DFT results

When SnSiO4 (I4_1/amd, no. 141) is calculated with r²SCAN, the volume per atom is 11 Å^3/atom. When Ba2Ti3VAs4O2 (Cmmm, no. 65) is calculated with r²SCAN, the volume per atom is 20 Å^3/atom. We ran HSE on Cs2Mg2Se2S (I4/mmm, no. 139) and found that its volume per atom is 30 Å^3/atom. When Na5TlCo2Hf2V6O24 (C2) is calculated with r²SCAN, the volume per atom is 13 Å^3/atom. When CsScTeSe (P21/m) is calculated with r²SCAN+rVV10, the volume per atom is 32 Å^3/atom. We ran r²SCANh on Cu24As7S32I (Cm, no. 8) and found that its volume per atom is 18 Å^3/atom. We ran r²SCAN+U on MoO3 (Pnma) and found that its volume per atom is 13 Å^3/atom. As measured, MoO3 (P21/c) has a volume of 13.34 Å³/atom (diffraction). When LuCu4Ag (F-43m) is calculated with DFT-LDA, the volume per atom is 14 Å^3/atom. When CsHf2S4 (cesium hafnium sulfide) (P2_1/m, no. 11) is calculated with r²SCAN, the volume per atom is 28 Å^3/atom. When WIr8Hg (I4/mmm) is calculated with r²SCAN, the volume per atom is 15 Å^3/atom. When intermetallic BaCu (P6_3/mmc, no. 194) is calculated with rev-vdW-DF2, the volume per atom is 35 Å^3/atom. We ran r²SCAN+rVV10 on NaTeO3F (P21/c) and found that its volume per atom is 14 Å^3/atom.